DFT results

formula  symmetry  system  functional  remark  result  expt.
Ca<sub>2</sub>FeNi<sub>3</sub>P<sub>4</sub>  #115  -  HSE  not the ground state; doubtful: the cell isn't fully relaxed  total magnetic moment per atom 0.39 μB/atom  -
Sr2Sc2O5  P4/mmm  on the lattice of Sr2Lu2O5  HSE  -  calculated E<sub>g</sub>^dir 3.391 eV  -
Sr<sub>2</sub>CaB<sub>2</sub>Se<sub>6</sub>  #12  -  HSE  -  average nearest-neighbor distance at the 9-coordinate Sr site 3.410 angstrom  -
Cs<sub>5</sub>AgAs<sub>2</sub>  #166  -  PET-OMat-S+D3(BJ) (machine-learned potential)  -  formation energy -0.33 eV per atom  -
Na3Ag3Sb2  R-3m  -  Hartree-Fock  -  energy at which optical absorption first reaches 10 per micrometre 5.827 eV; R at 589 nm 17.23 %; optical constant n at 589 nm 2.420; extinction coefficient k at 589 nm 0.000; optical constant n at 193 nm 4.173; extinction coefficient k at 193 nm 0.898  -
Sc<sub>2</sub>HfZr<sub>3</sub>Zn<sub>6</sub>  #107  +1% (001) biaxial strain  HISS  -  mean density of states in a window of roughly ±0.4 eV centred on E<sub>F</sub> 0.470 states/eV per atom  -
cobalt monoboride  #141  +1% (001) biaxial strain  r²SCAN  -  strain energy per atom 2.361 meV per atom; ⟨σ<sub>∥</sub>⟩ (tension positive) 4.960 GPa  -
Sc<sub>4</sub>SbTeSeS  #10  -  DFT-LDA  -  mean density of states in a window of roughly ±0.2 eV centred on E<sub>F</sub> 0.510 states/eV per atom  -
TiVFeCo  F-43m  -  WC  -  total magnetic moment per atom 0.44 μB/atom  -
Ba3SrTi4O10  I4/mmm  -  r²SCAN  -  bulk modulus 104 GPa  -
In2Ga3Al3N8  P3m1  -  PET-OMat-S (machine-learned potential)  -  bulk modulus 159 GPa  -
Mg<sub>3</sub>Y<sub>3</sub>CuSi<sub>2</sub>  #189  -  PET-MAD-S 1.6 (machine-learned potential)  -  formation energy -0.57 eV per atom  -
Ba2FeTaO6  P4/mmm  +1.6% biaxial strain in the (001) plane  r²SCAN  not the ground state  out-of-plane strain ε<sub>⊥</sub> for the (001) orientation -1.492 %  -
LaFe<sub>2</sub>BiO<sub>6</sub>  #148  -  r²SCAN  not the ground state  largest on-site spin moment 4.022 μB  -
MgAl<sub>2</sub>P<sub>2</sub>  #194  -  GGA-PBEsol  -  lowest zone-center optical phonon frequency (negative if imaginary) 61.61 cm-1  -
gallium orthovanadate  #63  -  GGA-PBEsol  -  CBM effective mass 2.89 m0  -
C<sub>3</sub>F<sub>3</sub>BrN<sub>2</sub>S<sub>3</sub>  #11  -  HSE06+D3(BJ)  -  calculated E<sub>g</sub>^dir 2.569 eV  -
Ta<sub>2</sub>HfVC<sub>3</sub>  #8  -  LAK  doubtful: it includes the strain energy of another functional's geometry  formation energy -0.70 eV per atom  -
tungsten disulphide  #166  -  r2SCAN+D3(BJ)  -  formation energy -0.68 eV per atom  WS2 (C7, P63/mmc): formation enthalpy -259.4 kJ/mol, or -0.8962 eV/atom (298.15 K)
ZnLa<sub>2</sub>MnO<sub>6</sub>  #148  -  r2SCAN+rVV10  -  formation energy -2.98 eV per atom  -
SrTa<sub>4</sub>O<sub>11</sub>  #182  +2% strain along [1-100], no Poisson relaxation  GGA-PBEsol  -  strain energy per atom 2.485 meV per atom; uniaxial stress σ (positive in tension) 3.542 GPa  -
C<sub>5</sub>H<sub>10</sub>N<sub>2</sub>NiO<sub>8</sub>  #2  -  r2SCAN+rVV10  -  volume per atom 9.1 Å^3/atom  volume 9.37 Å³/atom (200 K, diffraction)
Cs<sub>4</sub>CdAs<sub>2</sub>  #166  -  r²SCAN  -  Debye temperature derived from elastic moduli 105.4 K  -
BaCaTiSe<sub>4</sub>  #11  -  r²SCAN  -  CBM effective mass 1.33 m0  -
CuAg<sub>5</sub>  #65  -  GGA-PBEsol  -  formation energy 0.05 eV per atom  -
Cu<sub>2</sub>Ga<sub>2</sub>SeTe<sub>3</sub>  #38  -  vdW-DF3-opt1  doubtful: it includes the strain energy of another functional's geometry  energy difference ΔE with respect to the C2 ordered configuration 53.92 meV per atom  -
Fe5Ir  Amm2  -  DFT-LDA  doubtful: it includes the strain energy of another functional's geometry  formation energy -0.13 eV per atom  -
C<sub>10</sub>H<sub>8</sub>N<sub>2</sub>S<sub>2</sub>  #14  under 2 GPa  r2SCAN+D3(BJ)-ATM  -  volume per atom 9.5 Å^3/atom  C10H8N2S2 (P21/c) at ambient pressure: volume 10.94 Å³/atom (153 K, diffraction)
Mn<sub>2</sub>C  #58  uniaxial strain ε = +0.8% along [010]  GGA-PBEsol  -  strain energy per atom 0.388 meV per atom; uniaxial stress σ (positive in tension) 1.629 GPa  -
VMn<sub>2</sub>GaO<sub>6</sub>  #146  +1.6% (0001) biaxial strain  r²SCAN  -  total magnetic moment per atom 1.00 μB/atom  -
CdHgS<sub>2</sub>  #11  -  HSEsol  -  calculated band gap E<sub>g</sub> 1.37 eV  -
Pt<sub>3</sub>Ag<sub>5</sub>  #166  -  r²SCAN  -  volume per atom 16.3 Å^3/atom  -